Simulation summary

| crystal | symmetry | functional | V/N [Å^3/atom] | experimental value |
|---|---|---|---|---|
| Na₂PdSb₂ | Cmcm, orthorhombic | r2SCAN+rVV10 | 26.1 | - |
| Ca3Bi2 | P-3m1 | r2SCAN | 35.8 | - |
| AgTe₃I | Pmna, orthorhombic | r2SCAN+rVV10 | 34.1 | volume 33.55 Å³/atom (diffraction) |
| SnTe | Cmcm, orthorhombic | r2SCAN+rVV10 | 31.7 | SnTe (Fm-3m): volume 31.55 Å³/atom (diffraction) |
| CaBiI | P21/m | r2SCAN+rVV10 | 32.5 | - |
| HfH | P-3m1, trigonal | PBEsol | 12.0 | - |
| NbTeSe | P3m1, trigonal | vdW-DF3-opt2 | 23.8 | - |
| BaZnF4 | Cmc21 | r2SCAN | 14.8 | volume 14.79 Å³/atom (50 K, diffraction) |